{"formula": "Mo-Pt-Ni compound MoPtNi2", "sg": "I-4m2, #119", "xc": "HSE06 hybrid DFT", "average volume per atom [A^3/atom]": 13}
{"formula": "Ti-Al compound TiAl2", "sg": "Cmmm, #65", "case": "-1% biaxial strain in the (100) plane", "measured": "unstrained TiAl2 (Cmmm): volume 16.09 Å³/atom (diffraction)", "xc": "DFT (PBEsol)", "average volume per atom [A^3/atom]": 15}
{"formula": "Ruddlesden-Popper SnBa2O4", "measured": "volume 16.17 Å³/atom (diffraction)", "xc": "r2SCAN meta-GGA", "average volume per atom [A^3/atom]": 16}
{"formula": "ordered Cd0.2Hg0.2Zn0.6Te", "sg": "Imm2, #44", "xc": "DFT (PBEsol)", "average volume per atom [A^3/atom]": 30}
{"formula": "ScTe (scandium telluride)", "sg": "P-6m2, #187", "measured": "ScTe (P63/mmc): volume 24.71 Å³/atom (293 K, diffraction)", "xc": "r2SCAN meta-GGA", "average volume per atom [A^3/atom]": 25}
{"formula": "YHS2", "sg": "Pmn21, #31", "xc": "MACE-MPA-0+D3(BJ) (machine-learned potential)", "average volume per atom [A^3/atom]": 21}
{"formula": "PtSn2S3Se3", "sg": "Cm, #8", "case": "+1% biaxial strain in the (001) plane", "xc": "DFT-LDA", "remark": "doubtful: it relaxed to a cell whose proportions differ from the given one's by over 8%", "average volume per atom [A^3/atom]": 21}
{"formula": "MgZnCdHgSe4", "sg": "I-4", "xc": "DFT (PBEsol)", "average volume per atom [A^3/atom]": 26}
{"formula": "V2Nb2CN3", "sg": "P4mm", "xc": "HSE06 hybrid DFT", "average volume per atom [A^3/atom]": 10}
{"formula": "Ti-Mo compound TiMo5", "sg": "P-1, #2", "xc": "DFT (PBEsol)", "average volume per atom [A^3/atom]": 15}
{"formula": "ordered AlAs0.5P0.5", "sg": "P-4m2, #115", "xc": "mBEEF", "average volume per atom [A^3/atom]": 22}
{"formula": "Ni2B (nickel boride)", "sg": "I4/mcm, #140", "case": "at 4.5 GPa", "measured": "Ni2B (I4/mcm) at ambient pressure: volume 8.82 Å³/atom (diffraction)", "xc": "PET-MAD-S 1.6 (machine-learned potential)", "average volume per atom [A^3/atom]": 8}
{"formula": "Ta-Cu compound TaCu5", "sg": "P4/mmm, #123", "xc": "HSE06 hybrid DFT", "average volume per atom [A^3/atom]": 13}
{"formula": "ordered Cu2GeSe0.5S0.5Te2", "sg": "Cm, #8", "xc": "DFT (PBEsol)", "average volume per atom [A^3/atom]": 24}
{"formula": "ordered Cs0.25Rb0.25K0.5I", "sg": "P2/m, #10", "xc": "r2SCAN+D3(BJ)-ATM", "average volume per atom [A^3/atom]": 48}
{"formula": "Ba3PtAu2P3 (barium platinum gold phosphide)", "sg": "R32, #155", "xc": "SCAN+rVV10", "average volume per atom [A^3/atom]": 25}
{"formula": "InP (indium phosphide)", "measured": "volume 25.03 Å³/atom (diffraction)", "xc": "HSEsol", "average volume per atom [A^3/atom]": 25}
{"formula": "ordered In0.75Al0.25Bi", "sg": "Pm, #6", "xc": "r2SCAN meta-GGA", "average volume per atom [A^3/atom]": 37}
{"formula": "Ti-Ni-Ga compound TiNiGa", "sg": "P-62m, #189", "measured": "volume 14.08 Å³/atom (diffraction)", "xc": "DFT (PBEsol)", "average volume per atom [A^3/atom]": 13}
{"formula": "Pb4Si3C", "sg": "P3m1", "xc": "DFT (PBEsol)", "average volume per atom [A^3/atom]": 27}
{"formula": "In6Cd3SrO12Te", "sg": "R3m, #160", "xc": "DFT (PBEsol)", "average volume per atom [A^3/atom]": 21}
{"formula": "Ba-Sc-Al compound BaScAl", "sg": "P4/nmm, #129", "xc": "r2SCAN meta-GGA", "average volume per atom [A^3/atom]": 33}
{"formula": "K2ZnZrS4 (potassium zinc zirconium sulfide)", "sg": "P2/m, #10", "xc": "vdW-DF3-opt1", "average volume per atom [A^3/atom]": 22}
{"formula": "In2AlAsSb2", "sg": "I-4m2", "xc": "rSCAN", "average volume per atom [A^3/atom]": 31}
{"formula": "ordered MgSe0.5Te0.5", "sg": "R-3m, #166", "case": "at 1 GPa", "xc": "PET-OMAD-S (machine-learned potential)", "average volume per atom [A^3/atom]": 23}
{"formula": "antiperovskite Na3SeH", "xc": "rSCAN", "average volume per atom [A^3/atom]": 18}
{"formula": "Ta3ZrW2", "sg": "P4/mmm", "case": "+3% uniaxial strain along [001]", "xc": "HSE06 hybrid DFT", "average volume per atom [A^3/atom]": 18}
{"formula": "Pt3Ge", "sg": "I4/mcm", "xc": "r2SCAN meta-GGA", "average volume per atom [A^3/atom]": 15}
{"formula": "ordered InSe0.75S0.25", "sg": "R3m, #160", "xc": "r2SCAN+D3(BJ)", "average volume per atom [A^3/atom]": 29}
{"formula": "BaTeSe2", "sg": "P4mm, #99", "xc": "PET-OMAD-S (machine-learned potential)", "average volume per atom [A^3/atom]": 30}
{"formula": "Nb2GaC (niobium gallium carbide)", "sg": "R3m, #160", "xc": "vdW-DF2", "average volume per atom [A^3/atom]": 15}
{"formula": "CdSiN2", "sg": "I-42d", "case": "at 15 GPa", "xc": "PET-OMat-S (machine-learned potential)", "average volume per atom [A^3/atom]": 11}